{"compound": "Cs2CuI6In", "space_group": "Fm-3m, cubic", "method": "r²SCAN", "lowest zone-center optical phonon frequency (negative if imaginary) [cm⁻¹]": -64.29}
{"compound": "ordered Ta1.5Nb1.5Ga", "space_group": "Pmm2, orthorhombic", "system": "under uniaxial strain of -1% in the [100] direction", "method": "GGA-PBEsol", "lattice parameter along the a axis [Å]": 5.017, "lattice constant b [Å]": 5.195, "lattice parameter c [Å]": 5.144, "calculated density [g/cm3]": 11.90, "average nearest-neighbor distance [Å]": 2.600, "shortest Nb–neighbor distance in the first coordination shell [Å]": 2.483}
{"compound": "Fe3Co2Pd", "space_group": "P-3m1", "method": "r²SCAN", "magnetic moment per atom [μ_B/atom]": 2.19}
{"compound": "PtNi3GeSi3", "space_group": "Pm", "method": "DFT-LDA", "remark": "doubtful: it includes the strain energy of another functional's geometry", "formation energy from the elements [eV per atom]": -0.54}
{"compound": "MgZn5O6", "space_group": "R3", "system": "-2% biaxial strain in the (0001) plane", "method": "rigid-ion Morse (force field)", "E_strain [meV per atom]": 5.619, "mean in-plane stress (negative in compression) [GPa]": -3.975}
{"compound": "ordered In1.5Ga0.5O3", "space_group": "R3, rhombohedral", "method": "HSE06@PBE", "computed minimum direct energy gap [eV]": 2.688}
{"compound": "delafossite copper(I) gallium oxide", "space_group": "R-3m, rhombohedral", "method": "GGA-PBEsol", "computed minimum direct energy gap [eV]": 1.650, "observed": "CuGaO2 (Pna21): optical gap = 1.47 eV (at an unstated temperature, by diffuse reflectance, on a powder)"}
{"compound": "ordered Ta0.5Nb0.5O2", "space_group": "Pmmm, orthorhombic", "system": "P = 9 GPa", "method": "r²SCAN", "lattice parameter along the a axis [Å]": 2.845, "lattice constant b [Å]": 6.936, "lattice parameter c [Å]": 6.942, "calculated density [g/cm3]": 8.190, "average nearest-neighbor distance [Å]": 1.981, "shortest O–neighbor distance in the first coordination shell [Å]": 1.959}
{"compound": "Sn2CdSeTe2", "space_group": "P3m1", "method": "GGA-PBEsol", "remark": "doubtful", "density of states within about 0.2 eV of the Fermi energy [states/eV per atom]": 0.079}
{"compound": "AsCa6N2Sb", "space_group": "Fm-3m, cubic", "system": "-1.2% (110) biaxial strain", "method": "PET-OMat-S (machine-learned potential)", "E_strain [meV per atom]": 2.953, "mean in-plane stress (negative in compression) [GPa]": -1.790}
{"compound": "MoSi6W2", "space_group": "C222, orthorhombic", "system": "-1% (001) biaxial strain", "method": "PET-OMat-S (machine-learned potential)", "mean atomic volume [Å³/atom]": 13.4}
{"compound": "ScAlO3 (scandium orthoaluminate)", "space_group": "R-3c, rhombohedral", "method": "GGA-PBE", "electron band mass [mₑ]": 2.15}
{"compound": "AgPd2Sb", "space_group": "R-3m, rhombohedral", "system": "P = 4.5 GPa", "method": "PET-OMat-S (machine-learned potential)", "mean atomic volume [Å³/atom]": 17.2}
{"compound": "PbS2Sn", "space_group": "P3m1, trigonal", "system": "at the lattice parameters of PbZnS2", "method": "rev-vdW-DF2", "average nearest-neighbor distance [Å]": 2.575, "average distance from the Sn site to its 4 nearest neighbors [Å]": 2.569}
{"compound": "ordered Mg0.5Zn0.5Te", "space_group": "R3m, rhombohedral", "system": "P = 0.5 GPa", "method": "GGA-PBEsol", "lattice parameter along the a axis [Å]": 4.389, "lattice parameter c [Å]": 21.77, "calculated density [g/cm3]": 4.731, "average nearest-neighbor distance [Å]": 2.662}
{"compound": "LiCrRu2", "space_group": "Fm-3m", "system": "-0.5% biaxial strain in the (001) plane", "method": "PET-MAD-S 1.6 (machine-learned potential)", "mean atomic volume [Å³/atom]": 12.1}